Computed values

Formula & Symmetry & Case & measured & Method & Remark & Result \\
\hline
W$_{2}$Mo$_{2}$Se$_{5}$Te$_{3}$ & P3m1, trigonal & - & - & rev-vdW-DF2 & - & volume 22.2 Å^3/atom \\
PtRu$_{9}$ & P$\bar{6}$m2, hexagonal & at 4.5 GPa & - & DFT (PBE) & - & electronic density of states near the Fermi level (within about 0.2 eV) 0.857 states/eV per atom \\
AlSc$_{4}$YN$_{6}$ & P4mm, tetragonal & - & - & DFT (PBEsol) & - & ΔE$_{f}$ -1.81 eV/atom \\
cubic TiBaO$_{3}$ & Pm$\bar{3}$m, cubic & -2% biaxial strain in the (001) plane & unstrained TiBaO3 (cubic, Pm-3m): density 6.02 g/cm³ & DFT (PBE) & - & theoretical density 6.051 g/cm^3; mean NN distance 2.154 Å; shortest Ba–neighbor distance in the first coordination shell 2.795 Å; first-shell Ba bond distance (max.) 2.846 Å; out-of-plane strain ε$_{⊥}$ for the (001) orientation 1.566 % \\
Zr$_{2}$SrBaO$_{6}$ & Imm2, orthorhombic & - & - & HSE06@PBE & - & computed electronic band gap 5.35 eV \\
Sn$_{3}$CdO$_{4}$ & P4mm, tetragonal & - & - & MACE-MPA-0+D3(BJ) (machine-learned potential) & without LO-TO splitting & highest optical phonon frequency at Γ 484 cm-1 \\
Sn$_{5}$SbAs$_{6}$ & Cm, monoclinic & - & - & DFT (PBE) & - & ΔE$_{f}$ 0.01 eV/atom \\
AuC$_{6}$ & P6/mmm, hexagonal & - & - & DFT (PBEsol) & - & lowest optical phonon frequency at Γ (imaginary shown as negative) -56.89 cm-1 \\
LaIr3GeSi & P6/mmm & - & - & r2SCAN meta-GGA & doubtful: it includes the strain energy of another functional's geometry & ΔE$_{f}$ -0.89 eV/atom \\
ZnMgSi$_{4}$O$_{10}$ & Amm2, orthorhombic & - & - & DFT (PBEsol) & doubtful: it includes the strain energy of another functional's geometry & ΔE$_{f}$ -2.53 eV/atom \\
ordered Sn$_{0.5}$Si$_{0.5}$O$_{2}$ & Pmma, orthorhombic & - & - & GLLB-SC & - & effective mass of electrons 0.62 m₀ \\
ordered W$_{0.75}$Mo$_{0.25}$O$_{3}$ & Cm, monoclinic & +2.4% uniaxial strain along [100], other dimensions held & - & DFT (PBEsol) & - & strain energy per atom 5.480 meV/atom; longitudinal stress in uniaxial tension (+) or compression (−) 5.428 GPa \\
MgCNi$_{3}$ & Pm$\bar{3}$m, cubic & -2.4% biaxial strain in the (001) plane & - & DFT (PBEsol) & - & theoretical density 6.779 g/cm^3; mean NN distance 2.009 Å; shortest Ni–neighbor distance in the first coordination shell 1.842 Å; first-shell Ni bond distance (max.) 1.918 Å; out-of-plane strain ε$_{⊥}$ for the (001) orientation 1.630 % \\
β-WB & Cmcm, orthorhombic & - & band gap 0 eV (a metal, no gap) & r2SCAN meta-GGA & - & computed electronic band gap 0.00 eV \\
Cd$_{4}$SbB$_{3}$O$_{10}$ & Cm, monoclinic & - & - & PBE+D3 & - & computed direct gap E$_{g}$,dir 2.674 eV \\
Zn6STe5 & P-4m2 & - & - & HSE06@PBE & - & computed direct gap E$_{g}$,dir 1.967 eV \\
NaSr2SiI & P4mm & -2% uniaxial strain along [001] & - & r2SCAN meta-GGA & - & lowest optical phonon frequency at Γ (imaginary shown as negative) 43.23 cm-1 \\
Fe$_{3}$RuSi$_{4}$ & R3, rhombohedral & - & - & PET-OMat-S (machine-learned potential) & without LO-TO splitting & highest optical phonon frequency at Γ 457 cm-1 \\
Co$_{2}$BaAs$_{2}$ & I4/mmm, tetragonal & - & - & LAK & - & electronic density of states near the Fermi level (within about 0.2 eV) 0.657 states/eV per atom; spin polarization near the Fermi level 30.93 %; maximum site-projected spin moment 0.603 μ_B \\
VHfSe$_{4}$ & Cmmm, orthorhombic & - & - & DFT-LDA & - & electronic density of states near the Fermi level (within about 0.2 eV) 0.672 states/eV per atom; spin polarization near the Fermi level 81.42 %; maximum site-projected spin moment 1.145 μ_B \\
Zn$_{2}$Co$_{3}$O$_{8}$ & P6$_{3}$mc, hexagonal & +1% biaxial strain in the (0001) plane, other dimensions held & - & SevenNet-0+D3(BJ) (machine-learned potential) & - & strain energy per atom 1.457 meV/atom; mean biaxial stress (tension positive) 2.251 GPa \\
ordered In$_{0.5}$Ga$_{0.5}$Se & - & sheet & - & DFT (PBEsol) & doubtful & valence band maximum below the vacuum level 5.88 eV \\
ordered ZnS$_{0.8}$Te$_{0.2}$ & I$\bar{4}$m2, tetragonal & -4.5% biaxial strain in the (001) plane & - & Stillinger-Weber (force field) & - & strain energy per atom 31.59 meV/atom; mean biaxial stress (tension positive) -4.827 GPa \\
BiNaO$_{2}$ & R$\bar{3}$m, rhombohedral & - & BiNaO2 (C2/c): volume 15.60 Å³/atom (diffraction) & MACE-MPA-0 (machine-learned potential) & - & volume 15.7 Å^3/atom \\